Calculated properties

alpha-Al2O3 [R-3c, No. 167], directionally averaged by r²SCAN + Boltzmann transport (3- and 4-phonon and isotope scattering) (remark: not checked against measurements) => lattice thermal conductivity at 200 K 77.4 W/(m K), lattice thermal conductivity at 300 K 39.5 W/(m K), lattice thermal conductivity at 400 K 27.0 W/(m K), lattice thermal conductivity at 600 K 17.0 W/(m K); vs experiment: thermal conductivity = 30 W/(m K) (300 K)
H/4H-SiC(0001) (1 ML, atop Si), O atom (bonded to C and Si of the surface) of adsorbed atomic O, θ = 1.02 nm⁻² by r²SCAN on r²SCAN+rVV10 geometries (remark: at best metastable, as a reacted form is lower; a bond of the surface opens) => Bader charge of O (ground state) -1.35 e, Bader charge of O (with the core hole, counting its charge) -0.81 e, adsorbate's gain of Bader electrons with the core hole (which overstates the charge transfer) 0.46
uncharged aqueous species [SnF(OH)(H2O)2], disphenoidal geometry, multiplicity 1 by B3LYP-D4/C-PCM with no outer waters => bond length from Sn to F 2.065 Å, bond length from Sn to hydroxide 2.088 Å, bond length from Sn to water 2.582 Å
SiIOH* → OH* + SiI* step on ruthenium/silicon-terminated CsCl-type RuSi(110) by optB88-vdW//rev-vdW-DF2 (remark: the same calculation in rev-vdW-DF2 missed its lab check; the saddle has no imaginary mode on a rigid slab) => activation barrier from the adsorbed reactant 0.93 eV
a-InGaO (In:Ga = 1:5), O atom (bonded to 3 In and 1 Ga at 1.84 to 2.55 Å), no defects, quench #2 by LAK on r²SCAN geometries (remark: such values missed their lab check; a learned potential made the glass) => quadrupole coupling C_Q of ¹⁷O 2.27 MHz
Mn-doped Σ5 (310)[001] symmetric tilt grain boundary in fcc Cu, dopant on Cu site, 2.47 dopant atoms/nm² by r²SCAN + Landauer transport (remark: this method missed its lab check on pure metals' clean boundaries; the functionals differ widely on the added resistance; what a magnetic solute adds depends strongly on the functional; may not be converged) => specific resistance added to the clean boundary's 0.027 fΩ m², specific resistance 0.180 fΩ m², mean electron reflection probability 17.1 %, Landauer conductance per area 0.9480 ×10¹⁵ S/m²
gas-phase dissociative electron attachment e⁻ + GaMe3(OMe2) → GaMe2(OMe2) + CH3⁻ by ωB97M-V//ωB97X-D3(BJ) (remark: not checked against measurements) => thermochemical threshold energy at 0 K 3.30 eV
SiO2 on (001) silicon (model 2), O atom (bonded to 2 Si at 1.61 to 1.66 Å with an angle of 148°; 3.4 Å from the defect's centre; 1.3 Å into the amorphous SiO2 from the interface) at a Si dangling bond (backed by three Si, a model of the Pb1 centre) (charge -1; 0.9 Å into the Si from the interface) in a stack by PBEsol ΔSCF on HSE06 geometries (remark: atoms' shifts narrowly missed their lab check; one small model of the interface) => core-level O 1s binding-energy shift (relative to the mean line inside the amorphous SiO2 without the defect) -0.96 eV, initial-state part of the O 1s shift (relative to the mean line inside the amorphous SiO2 without the defect) -0.38 eV, final-state (screening) part of the O 1s shift (relative to the mean line inside the amorphous SiO2 without the defect) -0.58 eV